{"compound": "(11-20)-oriented AsGa2In2P3 surface", "space_group": "R3m", "system": "4.1-Å-thick slab", "method": "PBE+D3", "computed direct band gap [eV]": 1.953}
{"compound": "YScInN3", "space_group": "I4mm", "system": "(110) surface, 4.7 Å film", "method": "HSE06 hybrid DFT", "computed direct band gap [eV]": 1.549}
{"compound": "(0001)-oriented trigonal Te surface", "system": "6.0-Å-thick slab", "measured": "bulk Te (P3121): band gap = 0.33 eV (298 K)", "method": "HSE06 hybrid DFT", "computed direct band gap [eV]": 1.247}
{"compound": "(100)-oriented GeHgSe2 surface", "space_group": "Pmn21", "system": "7.8-Å-thick slab", "method": "HSE06 hybrid DFT", "computed direct band gap [eV]": 1.011}
{"compound": "(010)-oriented Ge2SeTe surface", "space_group": "Cm", "system": "6.1-Å-thick slab", "method": "WC", "computed direct band gap [eV]": 0.910}
{"compound": "(11-20)-oriented Cd2HgS2Se surface", "space_group": "P3m1", "system": "4.2-Å-thick slab", "method": "HSE06 hybrid DFT", "computed direct band gap [eV]": 2.655}
{"compound": "(001)-oriented GeSi3 surface", "space_group": "C2/m", "system": "6.7 Å thick hydrogen-passivated film", "method": "HSE06@PBE", "computed direct band gap [eV]": 2.590}
{"compound": "(11-20)-oriented hexagonal CdS surface", "system": "4.2-Å-thick slab", "measured": "bulk CdS (P63mc): band gap = 2.58 eV (at 1.3 K)", "method": "HSE06@PBE", "computed direct band gap [eV]": 3.230}
{"compound": "Mg3SSeTe", "space_group": "Imm2", "system": "(100) surface, 10.7 Å film", "method": "PBE+D3(BJ)", "computed direct band gap [eV]": 2.255}
{"compound": "Sn3ZnO4", "space_group": "Pmm2", "system": "sheet, 2 layers", "method": "DFT-LDA", "computed direct band gap [eV]": 1.653}
{"compound": "orthorhombic SeSn", "space_group": "Pnma", "measured": "smallest direct gap = 1.3 eV", "method": "HSE06 hybrid DFT", "computed direct band gap [eV]": 1.208}
{"compound": "AlIn2PSb2", "space_group": "Cm", "method": "HSE06 hybrid DFT", "computed direct band gap [eV]": 1.124}
{"compound": "(11-20)-oriented Mg4S2SeTe surface", "space_group": "P3m1", "system": "10.5-Å-thick slab", "method": "HSE06 hybrid DFT", "computed direct band gap [eV]": 3.187}
{"compound": "CdMoO6Te", "space_group": "P-421m", "system": "sheet, thickness of 2 layers", "measured": "bulk CdMoO6Te (tetragonal, P-421m): band gap = 3.59 eV", "method": "GGA-PBE", "computed direct band gap [eV]": 3.288}
{"compound": "S3Sb2", "space_group": "R-3m", "system": "sheet, thickness of 2 layers", "measured": "bulk S3Sb2 (Pnma): smallest direct gap = 1.72 eV (single crystal, direct, optical absorption)", "method": "PBE+D3", "computed direct band gap [eV]": 0.497}
{"compound": "HgMg4Te5", "space_group": "I-4", "method": "HSE06@PBE", "computed direct band gap [eV]": 2.421}